Rb2SbCl3F2 (P-1): theory against experiment

Volume
- calculated, r2SCAN+rVV10: 25.41 Å³/atom
- experiment: 26.12 Å³/atom (diffraction)